- Sr2Ti2Sb2OF2 [I4/mmm, #139], +1.5% biaxial strain in the (001) plane: PET-OMat-S (machine-learned potential) volume 20.5 Å³/atom
- Mg2LuSbO6 [R3, #146]: DD-PBE0 calculated band gap 6.04 eV
- ZrNH [P4/nmm, #129]: HSE06 hybrid DFT (remark: doubtful: it includes the strain energy of another functional's geometry) energy relative to the F-43m order 179.5 meV/atom
- Rb2ZnSnTe4 [I-42m], -0.5% uniaxial strain along [001]: SevenNet-l3i5 (machine-learned potential) volume 37.1 Å³/atom
- Sc4SbTe3 [Pmmm, #47]: DFT (PBEsol) density of states within about 0.4 eV of the Fermi level 0.658 states/eV per atom, energy relative to the I4/mmm order 2.335 meV/atom
- AuTlBr4 [C2/m, #12]: rev-vdW-DF2 mean electron mass 0.64 m_e
- CdZn4SeTe4 [Cm], +2.4% shear strain between [0001] and [1-100]: r2SCAN meta-GGA mean electron mass 0.13 m_e
- ordered Mg0.25Hg0.25Zn0.5Te [Ama2, #40]: DFT (PBEsol) mean electron mass 0.07 m_e
- YTlSe2 [R-3m, #166], on the lattice of ScTlSe2: DFT (PBEsol) calculated smallest direct gap 1.621 eV
- MnAl [P4/mmm, #123], -1.5% uniaxial strain along [001]: DFT (PBEsol) volume 12.7 Å³/atom
- ZrRh3B [Pm-3m, #221]: r2SCAN meta-GGA density 9.824 g/cm³, mean distance to the nearest neighbour 2.225 Å, lattice constant a 4.110 Å, mean distance from the Zr site to its 12 nearest neighbours 2.906 Å; vs experiment: a = 4.094 Å (polycrystal)
- NaLiCoS2 [Cm, #8]: r2SCAN meta-GGA bulk modulus 45 GPa
- ordered PbZnS1.5Te0.5 [R3m, #160], on the lattice of Pb2Cd2S3Te: r2SCAN meta-GGA hole mass (harmonic mean over directions) 1.444 m_e
- WO3 [Pm-3m, #221]: GLLB-SC calculated smallest direct gap 3.101 eV; vs experiment: WO3 (P21/c): smallest direct gap 3.5 eV (direct optical gap, photoelectrochemical)
- CoNi2Sn8 [P-1, #2]: BEEF-vdW energy of formation -0.01 eV/atom
- Hf2TaWC4 [C2/m, #12]: LAK density of states within about 0.2 eV of the Fermi level 0.299 states/eV per atom
- PbZnTe2 [P4/mmm, #123]: WC density of states within about 0.2 eV of the Fermi level 0.320 states/eV per atom, mean Fermi velocity 5.646 10⁵ m/s
- AuAlSiSe4 [I-4]: TASK mean electron mass 0.23 m_e
- PdGa [Pm-3m, #221]: WC density of states within about 0.2 eV of the Fermi level 0.328 states/eV per atom, mean Fermi velocity 8.883 10⁵ m/s
- Cs2TiWN4 [I-4, #82]: r2SCAN meta-GGA density 5.678 g/cm³, mean distance to the nearest neighbour 2.266 Å, lattice constant a 6.116 Å, lattice constant c 8.655 Å, mean distance from the Cs site to its 4 nearest neighbours 3.473 Å
- VPd2Au [P4/mmm]: SCAN density of states within about 0.2 eV of the Fermi level 0.827 states/eV per atom, mean Fermi velocity 4.417 10⁵ m/s
- MnP-type MoAs [Pnma, #62], -0.75% uniaxial strain along [010]: AM05 density of states within about 0.2 eV of the Fermi level 0.611 states/eV per atom
- PtIr3Al4 [Im-3m, #229]: HSE06 hybrid DFT lowest optical phonon at the zone centre (negative if imaginary) 89.21 cm⁻¹
- Nb6FeSb2 [P-62m, #189], on the lattice of Nb6FeBi2: OFR2 calculated band gap 0.00 eV